Compound	Symmetry	Functional	Result	expt.
rhombohedral silver bismuth ditelluride	R-3m	r2SCAN+rVV10	bulk elastic modulus 56 GPa	-
defect chalcopyrite cadmium gallium telluride	-	r2SCAN+rVV10	V/N 32 Å3/atom	volume 31.32 Å³/atom (diffraction)